Calculated properties

With BLYP, we obtain for TiCu2F8 (P-3m1, #164) (remark: doubtful) a ΔE_f of -2.35 eV per atom.
With PET-OMat-S+D3(BJ) (machine-learned potential), we obtain for PbBrI (P-62m, #189) a bulk modulus B_0 of 37 GPa.
With GGA-PBEsol, we obtain for a neutral carbon antisite on the nitrogen site in Ti8C3N2 (C2/m, #12) (relative to the pure elements, supercell of 26 atoms) an E_f of 2.18 eV.
In the lab, HfMn6Sn6 (P6/mmm) shows a = 5.449, c = 8.977 Å (300 K, neutron powder diffraction). Calculations on HfMn6Sn6 (P6/mmm, #191) with GGA-PBEsol yield a unit cell dimension a of 5.314 Å, a unit-cell edge length c of 8.817 Å, a ρ of 9.397 g/cm³, an average nearest-neighbour interatomic distance of 2.699 Å and a shortest interatomic distance d_min of 2.657 Å.
Calculations on a neutral C interstitial in ScAg3Al2 (P63/mmc) (36-atom cell, from the pure elements) with OFR2 (remark: doubtful: it includes the strain energy of another functional's geometry) yield an E_f of 0.40 eV.
Calculations on a (10-10) film of Sc3NiAl3Si2 (about 11 Å thick (on the ordered crystal's own axes), with Ti for the outermost Sc) with LDA yield an electron work function of 4.11 eV.
Calculations on a two-dimensional (2D) nanosheet of AcSbOSe2 (P4/nmm, #129) (2 layers thick) with TASK yield an EA of 4.82 eV.
When Bi2Se3 (R-3m) is measured, the band gap is 0.3 eV (298 K). Calculations on Bi2Se3 (P21/m) with r²SCAN yield a theoretical minimum direct band gap of 1.331 eV.
With r²SCAN, we obtain for the (010) surface of Cd2Hg3STe4 (Cm) (4.5 Å film) an average nearest-neighbour interatomic distance of 2.656 Å, a film thickness t from the outermost nuclear positions of 3.257 Å and a shortest interatomic distance d_min of 2.480 Å.
With GGA-PBEsol, we obtain for FeCo3Ni2(11-20) (P3m1, #156) (6.1 Å slab) a net magnetic moment μ of 1.54 μB/atom.
Calculations on a thin (0001)-oriented layer of Cu2Sn3 (thickness ≈ 13 Å, Al substituted for the outermost Sn) with LDA (remark: doubtful) yield a DOS near E_F (about ±0.2 eV) of 0.523 states/eV per atom.
With HSE, we obtain for Cl substituting for O (5-fold site) in Rb2Sb2Al2O7 (P-3m1) (1 in 14) a mean dopant-site bond length (CN = 2) of 2.613 Å and a per-atom volume change ΔV/V_0 of 3.487 %.
Calculations on Rb2Al2Se3S (P1, #1) with r²SCAN yield an optical absorption threshold at 10 per micron of 4.450 eV, a R at 589 nm of 12.31 %, a refractive index at 589 nm of 2.081, an extinction coefficient at 589 nm of 0.000, a refractive index at 193 nm of 2.620 and an extinction coefficient at 193 nm of 1.506.
With HISS+SOC, we obtain for LiZrRhSn(110) (F-43m, #216) (6.8 Å slab) an ionization energy of 3.29 eV.
Calculations on a substitutional cobalt impurity at the chromium site in a sheet of CrPS3Te (1-in-6 replacement) with r²SCAN yield an EA of 5.11 eV.
With r²SCAN+D3(BJ), we obtain for a two-dimensional (2D) nanosheet of NbV3Te8 (R-3m, #166) (1L) an average nearest-neighbour interatomic distance of 2.729 Å, an out-of-plane distance between the outermost atoms of 3.503 Å and a unit cell dimension a of 7.334 Å.
With HSE, we obtain for Ca4Mg(110) (P-421c, #114) (19.9 Å slab) (remark: doubtful: it includes the strain energy of another functional's geometry) an E_surf of 0.44 J/m^2.
With GGA-PBEsol, we obtain for MnFe2B (I-4) a DOS near E_F (about ±0.4 eV) of 1.167 states/eV per atom, a spin polarization near the Fermi level of -2.81 % and a maximum atom-resolved spin moment of 1.121 μB.
Calculations on a two-dimensional (2D) nanosheet of Mo2S3Te (C2/m, #12) (2 layers thick) with HSE06+D3 yield a theoretical E_g of 1.77 eV.
Calculations on IrCo4Cu3Al8 (Pmm2, #25) with GGA-PBEsol yield a unit cell dimension a of 2.887 Å, a b of 5.769 Å and a unit-cell edge length c of 11.65 Å.
Calculations on a neutral platinum antisite on the nickel site (next to 4 Co and 8 Ni) in CoPtNi6 (P4/mmm, #123) (relative to the pure elements, supercell of 32 atoms) with r²SCAN (remark: doubtful: it includes the strain energy of another functional's geometry) yield an E_f of -0.05 eV.
With HSE, we obtain for Mn substituting for Co in CoPt3 (Pm-3m) (1 in 8) a DOS near E_F (about ±0.4 eV) of 0.553 states/eV per atom, a spin polarization near the Fermi level of -2.66 %, a net spin magnetization integrated over the cell of 27.01 μB and a maximum atom-resolved spin moment of 4.318 μB.
With BEEF-vdW, we obtain for a substitutional germanium impurity at the gallium site in Sc4RuCu2Ga (R-3m, #166) (1-in-4 replacement) a DOS near E_F (about ±0.4 eV) of 0.643 states/eV per atom.
With HSE, we obtain for a substitutional gold impurity at the titanium site in ramsdellite TiO2 (Pnma, #62) (1-in-8 replacement) a substitutional energy of 11.57 eV.